* In$_2$CuNb in P4/mmm, tetragonal, neutral Nb vacancy, 32-atom simulation cell: HSEsol DOS within ~0.4 eV of E$_F$ 0.248 states/eV per atom
* Zn$_2$RhY$_3$ in P4/mmm, tetragonal: SCAN DOS within ~0.4 eV of E$_F$ 0.629 states/eV per atom
* half-Heusler NiTiSb, Co dopant on a Ni site, 1 out of 8: TM DOS within ~0.4 eV of E$_F$ 1.103 states/eV per atom
* Y$_6$As$_2$PTe$_3$ in P$\bar{1}$, triclinic: DFT-HSE06 DOS within ~0.4 eV of E$_F$ 0.295 states/eV per atom
* Al$_5$Cu$_3$Ir$_2$ in C2/m, monoclinic, Zn dopant on a Cu site (10-fold site), 1 out of 12: DFT-HSE06 DOS within ~0.4 eV of E$_F$ 0.269 states/eV per atom
* Mo$_2$V$_9$ in C2/m, monoclinic: vdW-DF3-opt2 DOS within ~0.4 eV of E$_F$ 1.343 states/eV per atom
* Rh$_6$CaGe$_3$Sb in P$\bar{6}$m2, hexagonal, In dopant on a Ge site, 1 out of 9: DFT-PBEsol DOS within ~0.4 eV of E$_F$ 0.420 states/eV per atom
* InYMg in P$\bar{6}$2m, hexagonal, Zn dopant on a Mg site, dopant: Zn, 11.1%: DFT-HSE06 DOS within ~0.4 eV of E$_F$ 0.204 states/eV per atom
* Al$_6$CuRu$_5$ in C2/m, monoclinic, Pb dopant on an Al site (next to 6 Al, 2 Cu and 6 Ru), 1 out of 12: DFT-PBEsol DOS within ~0.4 eV of E$_F$ 0.514 states/eV per atom
* full-Heusler FeCo$_2$Si: DFT-r2SCAN DOS within ~0.4 eV of E$_F$ 0.389 states/eV per atom, spin polarization near the Fermi level -29.92 %, maximum local spin moment 3.055 Bohr magnetons; vs experimental value: ordered moment = 2.6 μB (L2_1 full Heusler, for Fe, 300 K, XMCD at L2)
* BiZrSc in I4/mmm, tetragonal: DFT-HSE06 DOS within ~0.4 eV of E$_F$ 0.763 states/eV per atom
* Bi$_2$MgGa in P4/mmm, tetragonal: AM05 (remark: doubtful) DOS within ~0.4 eV of E$_F$ 0.457 states/eV per atom
* Pt$_6$CrMn in P4/mmm, tetragonal: LDA (VWN) DOS within ~0.4 eV of E$_F$ 1.022 states/eV per atom, spin polarization near the Fermi level 53.10 %, maximum local spin moment 3.643 Bohr magnetons
* Sr2Pt4Zn3Ga in P-4m2, neutral Ga-on-Zn antisite (4-fold site), 30-atom cell: DFT-PBEsol DOS within ~0.4 eV of E$_F$ 0.346 states/eV per atom
* Ni$_4$PtFe$_3$ in R$\bar{3}$m, rhombohedral, neutral Fe vacancy, 32-atom simulation cell: HISS (remark: doubtful: the cells may be in different spin or electronic states, so their differences needn't come from the stated change) DOS within ~0.4 eV of E$_F$ 0.209 states/eV per atom, spin polarization near the Fermi level -22.00 %, net spin magnetization integrated over the cell 49.95 Bohr magnetons, maximum local spin moment 3.405 Bohr magnetons
* Hf5Fe2Au in I4/mcm, neutral Fe-on-Au antisite, 32-atom cell: AM05 DOS within ~0.4 eV of E$_F$ 0.951 states/eV per atom
* Al$_7$Cu$_2$Ag$_5$ in P$\bar{6}$m2, hexagonal, Hg dopant on an Al site (site 4 of 4), dopant: Hg, 3.57%: vdW-DF3-opt1 DOS within ~0.4 eV of E$_F$ 0.252 states/eV per atom
* PdRh$_6$Ru in P4/mmm, tetragonal, neutral Rh vacancy (next to 2 Pd, 8 Rh and 2 Ru), 32-atom simulation cell: LDA (VWN) DOS within ~0.4 eV of E$_F$ 1.286 states/eV per atom
* CoSr$_2$O$_2$Br$_2$ in I4/mmm, tetragonal, Cl dopant on an O site, 1 out of 10: DFT-r2SCAN DOS within ~0.4 eV of E$_F$ 0.130 states/eV per atom, spin polarization near the Fermi level -61.01 %, net spin magnetization integrated over the cell 13.17 Bohr magnetons, maximum local spin moment 2.396 Bohr magnetons
* B2 RuV in Pm$\bar{3}$m, cubic: DFT (LDA) DOS within ~0.4 eV of E$_F$ 1.586 states/eV per atom
* TaNb3Co6Cu2 in Cm: DFT-HSE06 DOS within ~0.4 eV of E$_F$ 0.701 states/eV per atom
* WTa$_2$HfSi$_2$ in Fmm2, orthorhombic: TM DOS within ~0.4 eV of E$_F$ 0.595 states/eV per atom
* Sn$_2$Pt in P2$_1$/c, monoclinic: r²SCAN+SOC DOS within ~0.4 eV of E$_F$ 0.412 states/eV per atom
* Al$_2$RhTa in P4/mmm, tetragonal: MS0 DOS within ~0.4 eV of E$_F$ 0.313 states/eV per atom